Calculated properties

DFT (PBE) gives SnWO5 [Pm] (+3.6% uniaxial strain along [001]) an energy relative to the unstrained cell of 4.322 meV/atom and a uniaxial stress, positive in tension of 2.626 GPa.
DFT (PBE) predicts that monoclinic CrLiO$_6$Si$_2$ [C2/c] (↑↓↑↓ spin stacking of (001) planes) has a magnetic moment of 0.00 μB/atom.
MACE-MPA-0 (machine-learned potential) predicts that tetragonal KMgN$_2$Y [P$\bar{4}$m2] (remark: without LO-TO splitting) has a highest zone-center phonon of 460 cm-1.
PBE+D3(BJ) gives orthorhombic CGe$_3$Si$_4$ [Amm2] (-1.6% [010] uniaxial strain) a volume of 18.1 Å³/atom.
SevenNet-0 (machine-learned potential) gives tetragonal BaO$_6$Ru$_2$Sr [P4/mmm] a formation energy of -1.76 eV/atom.
DFT (PBE) gives tetragonal Al$_2$GaInSb$_4$ [P$\bar{4}$m2] a bulk modulus of 45 GPa.
PET-MAD-S 1.6 (machine-learned potential) gives tetragonal InLi$_2$Pb [P4/mmm] (P4/mmm-ordered, unlike-pair fraction 67%) a volume of 20.9 Å³/atom.
DFT (PBE) gives tetragonal Cu$_3$MgPdV$_3$ [P4mm] (ε$_{biax}$ = -1.2% in the (001) plane) (remark: doubtful: the average over energy may be far from the value at the Fermi level itself, and can even change the other way) a density of states within about 0.2 eV of the Fermi level of 0.611 states/eV per atom.
DFT (PBEsol) predicts that orthorhombic AlW [Cmmm] has a density of states within about 0.2 eV of the Fermi level of 0.489 states/eV per atom and a mean Fermi velocity of 6.806 10⁵ m/s.
rSCAN predicts that monoclinic O$_2$SnZn [P2$_1$/m] (remark: doubtful) has a hole mass (harmonic mean over directions) of 1.170 m_e.
DFT-LDA gives Cd2SSe [P4/mmm] (at 4 GPa) a theoretical band gap of 0.00 eV.
DFT (PBEsol) predicts that orthorhombic InLa$_2$Ru$_6$Si$_3$ [Pmm2] ([001] axis strained by +3%, remaining dimensions unchanged) (remark: doubtful) has an energy relative to the unstrained cell of 7.532 meV/atom.
r2SCAN meta-GGA predicts that cubic Hf$_2$MoTi [Fm$\bar{3}$m] has a density of states within about 0.2 eV of the Fermi level of 1.813 states/eV per atom, a mean Fermi velocity of 3.263 10⁵ m/s and a largest spin moment on one atom of 0.000 μB.
SevenNet-l3i5 (machine-learned potential) gives trigonal Ge$_3$O$_9$Sn$_2$Zr [P$\bar{3}$m1] a formation energy of -1.40 eV/atom.
r2SCAN meta-GGA predicts that TiNiSi [F-43m] has a Poisson's ratio (Hill average) of 0.245, a longitudinal speed of sound in a polycrystal of 7.689 km/s, a transverse speed of sound in a polycrystal of 4.469 km/s and an elastic Debye temperature of 609.9 K.
r2SCAN meta-GGA predicts that cubic Co$_2$F$_6$Mn$_2$O [Fd$\bar{3}$m] has a magnetic moment of 1.46 μB/atom.
WC predicts that Ag2PdO2 [Immm] (at 8 GPa) has a lowest optical phonon at the zone centre (negative if imaginary) of 38.21 cm⁻¹.
PBE+D3(BJ) gives Al4TeSe2S [P3m1] (on the lattice of Ga4TeSe2S) a hole mass (harmonic mean over directions) of 0.322 m_e.
WC predicts that Sn2GeC [Pm] has a volume of 21.0 Å³/atom.
PET-OMat-S (machine-learned potential) predicts that cuprite Cu$_2$O (+2% [111] uniaxial strain) has a volume of 13.1 Å³/atom. Measurements on unstrained Cu2O (Pn-3m) find a volume of 12.97 Å³/atom (diffraction).
DFT (PBE) gives Ag3V5P6 [I-43m] a largest spin moment on one atom of 1.740 μB.
DFT (PBEsol) predicts that stage-1 C$_6$Li (ε$_{biax}$ = -1.5% in the (0001) plane) (remark: without LO-TO splitting) has a highest zone-center phonon of 1531 cm-1. Experimentally, unstrained C6Li (P6/mmm) has a highest zone-centre phonon of 1595 cm⁻¹ (Raman).
DFT (PBEsol) gives Cu6SnGe [Pmm2] a formation energy of -0.02 eV/atom.
rigid-ion Morse (force field) gives tetragonal MgO$_3$Ti [P4mm] (15 GPa) (remark: doubtful: it relaxed to a cell whose proportions differ from the given one's by over 8%) a volume of 10.5 Å³/atom. In the lab, MgO3Ti (R-3) at ambient pressure shows a volume of 10.25 Å³/atom (diffraction).